First-principles data

Task: estimate the DFT (LDA) result for substitutional N on the C site in Sc2Sr2CAs2 in P-6m2 (1 out of 4).
Answer: electronic DOS in a window of about ±0.4 eV centered on the Fermi energy 0.360 states/eV per atom

Q: What does AM05 give for substitutional Sb on the Sn site (site 2 of 2) in Bi2Sn4Se7 in C2/m (with 25% antimony) (remark: doubtful)?
A: The electronic DOS in a window of about ±0.4 eV centered on the Fermi energy is 0.250 states/eV per atom.

Task: estimate the WC result for substitutional Ta on the Nb site (next to 6 N) in Nb3CN2 in P-6m2 (1 out of 12).
Answer: electronic DOS in a window of about ±0.4 eV centered on the Fermi energy 0.388 states/eV per atom

Task: estimate the DFT-PBEsol result for substitutional Mn on the W site (site 1 of 2) in WN in P63/mmc (1 out of 16).
Answer: electronic DOS in a window of about ±0.4 eV centered on the Fermi energy 0.369 states/eV per atom, spin polarization near the Fermi level 10.90 %, net μ_spin per cell 2.835 μB and largest local spin magnetic moment μ_spin 2.934 μB

Task: estimate the r2SCAN+rVV10 result for Co in Fm-3m.
Answer: electronic DOS in a window of about ±0.4 eV centered on the Fermi energy 0.719 states/eV per atom, spin polarization near the Fermi level -68.55 % and largest local spin magnetic moment μ_spin 1.849 μB
When Co (cubic close-packed (fcc), nanocrystalline, Fm-3m) is measured, the ordered moment is 1.8 μB (film, 21.6 nm, for Co, 300 K, SQUID magnetometry).

Q: What does vdW-DF2 give for substitutional P on the S site (site 3 of 3) in MoTaS3Se in P3m1 (1 out of 12)?
A: The electronic DOS in a window of about ±0.4 eV centered on the Fermi energy is 0.373 states/eV per atom.

Q: What does DFT-PBE give for a neutral Hf antisite on the Ge site in Hf2Ge in I4/mcm (-2% biaxial strain in the (001) plane, 24-atom supercell)?
A: The electronic DOS in a window of about ±0.4 eV centered on the Fermi energy is 0.600 states/eV per atom.

Task: estimate the DFT-PBEsol result for Cd substituting for In (site 1 of 2) in In3GaTe4 in P-1 (1 in 12).
Answer: electronic DOS in a window of about ±0.4 eV centered on the Fermi energy 0.387 states/eV per atom

Q: What does DFT-PBEsol give for substitutional Cd on the Na site in Au2Na in Fd-3m (1 out of 8)?
A: The electronic DOS in a window of about ±0.4 eV centered on the Fermi energy is 0.251 states/eV per atom.

Q: What does DFT-PBE give for a sheet of MnGa2S4?
A: The electronic DOS in a window of about ±0.4 eV centered on the Fermi energy is 0.310 states/eV per atom, the spin polarization near the Fermi level is 12.54 % and the largest local spin magnetic moment μ_spin is 3.888 μB.

Task: estimate the PBE+SOC result for BiInSr4 in P4mm (remark: doubtful).
Answer: electronic DOS in a window of about ±0.4 eV centered on the Fermi energy 0.684 states/eV per atom

Q: What does DFT-PBE give for substitutional Al on the Hg site (site 2 of 2) in Hg2Mg3Li3 in P-6m2 (1 out of 6) (remark: doubtful)?
A: The electronic DOS in a window of about ±0.4 eV centered on the Fermi energy is 0.334 states/eV per atom.

Task: estimate the DFT-PBEsol result for a neutral W vacancy in W2B in I4/mcm (24-atom cell).
Answer: electronic DOS in a window of about ±0.4 eV centered on the Fermi energy 0.494 states/eV per atom

Q: What does PBE+D3(BJ) give for ordered TiW0.5Mo0.5S4 in Pmm2 (remark: doubtful: the average over energy may be far from the value at the Fermi level itself, and can even change the other way)?
A: The electronic DOS in a window of about ±0.4 eV centered on the Fermi energy is 0.528 states/eV per atom.

Task: estimate the DFT-PBEsol result for a neutral vacant Si site (next to 1 Si and 3 Sn) in ordered Sn0.25Si0.75 in R-3m (32-site supercell).
Answer: electronic DOS in a window of about ±0.4 eV centered on the Fermi energy 0.203 states/eV per atom

Task: estimate the DFT-PBEsol result for a neutral vacant N site in AlZr2N in P63/mmc (32-site supercell).
Answer: electronic DOS in a window of about ±0.4 eV centered on the Fermi energy 0.501 states/eV per atom

Q: What does DFT (LDA) give for Cd3S2Se in P-3m1 (remark: doubtful: the average over energy may be far from the value at the Fermi level itself, and can even change the other way)?
A: The electronic DOS in a window of about ±0.4 eV centered on the Fermi energy is 0.242 states/eV per atom.

Task: estimate the DFT (r2SCAN) result for In2Sn2Au in C222.
Answer: electronic DOS in a window of about ±0.4 eV centered on the Fermi energy 0.372 states/eV per atom

Task: estimate the DFT (LDA) result for orthorhombic NiTiSi.
Answer: electronic DOS in a window of about ±0.4 eV centered on the Fermi energy 0.567 states/eV per atom

Q: What does rev-vdW-DF2 give for substitutional Bi on the Te site in MoPtSe3Te in P3m1 (1 out of 4)?
A: The electronic DOS in a window of about ±0.4 eV centered on the Fermi energy is 0.526 states/eV per atom.

Task: estimate the DFT (r2SCAN) result for cubic MoBaO3.
Answer: electronic DOS in a window of about ±0.4 eV centered on the Fermi energy 0.407 states/eV per atom

Q: What does DFT-PBEsol give for substitutional Sb on the Si site (site 4 of 5) in ordered Sn0.375Si0.625 in P1 (1 out of 20)?
A: The electronic DOS in a window of about ±0.4 eV centered on the Fermi energy is 0.211 states/eV per atom.

Q: What does DFT-PBEsol give for Zr3CN2 in P-3m1?
A: The electronic DOS in a window of about ±0.4 eV centered on the Fermi energy is 0.283 states/eV per atom.

Task: estimate the DFT-PBEsol result for a neutral Pd-on-Se antisite in PdSbSe in P213 (24-atom cell).
Answer: electronic DOS in a window of about ±0.4 eV centered on the Fermi energy 0.427 states/eV per atom